Simulation summary

## monoclinic TlReCl6 in C2/c
r2SCAN+rVV10 results
formation energy: -1.01 eV per atom

## LiTlO in R-3m
r2SCAN+rVV10 results
calculated least direct gap: 1.68 eV

## PrRe2Os2B4 in P-4
DFT-PBE results
formation energy: -0.34 eV per atom

## Ti2Co in Fd-3m
DFT (r2SCAN) results
calculated band gap: 0.00 eV
experiment: band gap = 0 eV (a metal, no gap)

## AgPbAuO2 in C2/c
r2SCAN+rVV10 results
volume: 17.1 Å³ per atom

## beta-PbO in Pbcm
DFT (r2SCAN) results
volume: 20.5 Å³ per atom
experiment: volume = 19.22 Å³/atom (diffraction)

## orthorhombic TlPO4 in Cmcm
DFT (r2SCAN) results
formation energy: -1.76 eV per atom

## Cs3Ag4C16Cl7 in Pm
a learned potential, harmonic, on a structure that the potential relaxed and DFT didn't results
lowest optical phonon at Γ (negative if imaginary) by a learned potential: 8 cm⁻¹
highest phonon at Γ without the LO shift by a learned potential: 1573 cm⁻¹
lowest phonon among the waves that double the cell (negative if imaginary) by a learned potential: 3 cm⁻¹
most imaginary phonon (negative, or 0 if there is none) by a learned potential: 0 cm⁻¹
top of the phonon spectrum by a learned potential: 1620 cm⁻¹
mean phonon frequency by a learned potential: 544 cm⁻¹

## rhombohedral MnRuO3 in R-3
r2SCAN+U results
largest atomic moment: 3.93 μB
magnetisation: 0.64 T
lead of parallel spins over the best other order: 40 meV per magnetic atom

## rhombohedral KMnCl4 in R-3
r2SCAN+U results
largest atomic moment: 3.78 μB
magnetisation: 0.28 T
lead of parallel spins over the best other order: 18 meV per magnetic atom

## monoclinic NaClO4·H2O in C2/c
r2SCAN+rVV10 results
volume: 11.7 Å³ per atom

## orthorhombic V3MnB2 in Amm2, NSP calculation
DFT (r2SCAN) results
volume: 9.9 Å³ per atom

## tetragonal TaIr5BeP in P4/mmm
DFT (r2SCAN) results
net magnetic moment: 0.00 μB per atom

## LiAgCr2O4 in P-3m1
DFT (r2SCAN) results
volume: 10.2 Å³ per atom

## orthorhombic KTaSe3 in Pna21
hybrid DFT (HSE06) results
calculated band gap: 0.20 eV

## Rh2InAl in Fm-3m
DFT (r2SCAN) results
formation energy: -0.75 eV per atom